With PBE, we obtain for the (10-10) intermetallic CoAl surface (space group R-3m) (3.9 Å slab) an E_vac − EF of 4.0 eV.
With PBEsol, we obtain for a (100)-cut slab of intermetallic HfWNi4 (t_film ≈ 8 Å, surface ∥ parent {001}_tet) an E_vac − EF of 5.0 eV.
Calculations on the (11-20) HfTiCN surface (space group R3m) (6.3 Å slab) with PBEsol yield an E_vac − EF of 3.5 eV.
With PBEsol, we obtain for a (001)-cut slab of iron nickel oxide (Fe2NiO3) (~13 Å thick, outermost Fe replaced by Cr) an E_vac − EF of 2.8 eV.
As measured, C (graphene) has a work function of 4.5 eV (monolayer, neutral graphene). Calculations on a nanosheet of C (space group R-3m) (N = 2 layers) with optB88-vdW (remark: doubtful) yield an E_vac − EF of 4.4 eV.
Calculations on the (10-10) MgZn2-type Al2Hf surface (4.5 Å slab) with PBE yield an E_vac − EF of 3.6 eV.
Calculations on a nanosheet of ordered HfVS1.5Se2.5 with LDA (remark: doubtful) yield an E_vac − EF of 5.6 eV.
Calculations on the (1 1 0) CsCl-type RhY surface (7.2 Å slab) with PBE yield an E_vac − EF of 3.7 eV.
With PBE, we obtain for the (11-20) Mo2NbCN2 surface (space group P3m1) (7.3 Å slab) an E_vac − EF of 4.3 eV.
Calculations on the (1 1 0) L10 GaMn surface (11.3 Å slab) with PBEsol yield an E_vac − EF of 4.6 eV.
Calculations on the (1 0 0) intermetallic Nb2W2Mo surface (space group C2/m) (19.4 Å slab) with PBE yield an E_vac − EF of 3.1 eV.
In the lab, Ti (hcp, P63/mmc) shows a work function of 4.33 eV. With PBEsol, we obtain for the (0 0 1) fcc Ti surface (12.3 Å slab) an E_vac − EF of 4.2 eV.
Calculations on a (111) film of Au (about 12 Å thick, with Ni for the outermost Au) with r2SCAN yield an E_vac − EF of 4.9 eV.
With PBE, we obtain for the (11-20) surface of CoCu (space group P-6m2) (5.0 Å film) an E_vac − EF of 4.5 eV.
With r2SCAN, we obtain for the (0 1 0) intermetallic Pt2AgCu3 surface (space group Amm2) (5.5 Å slab) an E_vac − EF of 4.8 eV.
With LDA, we obtain for the (0001) intermetallic LuAl3 surface (space group P63/mmc) (4.6 Å slab) an E_vac − EF of 3.8 eV.
Calculations on the (0 1 0) face of titanium silicide (TiSi) (space group Cmmm) (4.1 Å slab) with PBE yield an E_vac − EF of 3.6 eV.
Calculations on the (11-20) surface of TaWN2 (space group P3m1) (4.5 Å film) with PBEsol yield an E_vac − EF of 3.5 eV.
With PBE, we obtain for the (0 0 1) intermetallic RhCu2 surface (space group I4/mmm) (5.5 Å slab) an E_vac − EF of 4.5 eV.
Calculations on the (1 0 1) face of barium manganese phosphide (BaMn2P2) (space group I4/mmm) (7.2 Å slab) with r2SCAN (remark: doubtful) yield an E_vac − EF of 3.8 eV.
Calculations on the (11-20) surface of YGa2 (space group P6/mmm) (10.6 Å film) with PBEsol yield an E_vac − EF of 4.4 eV.
As measured, PtSi (Pnma) has a work function of 5.4 eV (approximate mid-value of reported values). With PBEsol, we obtain for the (0 1 0) orthorhombic PtSi surface (7.2 Å slab) an E_vac − EF of 5.0 eV.
Calculations on the (010) surface of FeNiB2 (space group Pmn21) (10.2 Å film) with PBEsol (remark: doubtful) yield an E_vac − EF of 4.5 eV.
Calculations on the (11-20) face of strontium aluminum silicide (SrAl2Si2) (space group P-3m1) (6.3 Å slab) with PBE (remark: doubtful) yield an E_vac − EF of 3.5 eV.
With revPBE, we obtain for the (1 1 0) NiSiAs surface (space group F-43m) (5.9 Å slab) an E_vac − EF of 4.6 eV.
Calculations on the (11-20) WSiC2 surface (space group P63mc) (4.7 Å slab) with PBE yield an E_vac − EF of 4.7 eV.
Calculations on a (110)-cut slab of intermetallic MnCoPtNi (film thickness ~8 Å, plane indexed on the ordered lattice, Cu replacing the outermost Mn atoms) with PBEsol yield an E_vac − EF of 5.1 eV.
Calculations on the (110) surface of Heusler LuCu2In (space group Fm-3m) (9.3 Å film) with PBE yield an E_vac − EF of 3.9 eV.
When IrTe2 (P-3m1) is measured, the work function is 5.3 eV (single crystal, (001) face, 298 K, photoemission secondary-electron edge). Calculations on the (0 0 1) pyrite-type IrTe2 surface (9.8 Å slab) with PBE yield an E_vac − EF of 4.5 eV.
Calculations on a (001)-cut slab of zirconium carbide (ZrC) (~9 Å thick, outermost Zr replaced by Hf) with PBE yield an E_vac − EF of 4.0 eV.
With PBEsol, we obtain for the (11-20) intermetallic CoAg surface (space group P-6m2) (9.3 Å slab) an E_vac − EF of 4.3 eV.
With rev-vdW-DF2, we obtain for a nanosheet of copper tin sulfide (CuSnS2) (space group P4mm) (N = 2 layers) (remark: doubtful) an E_vac − EF of 5.7 eV.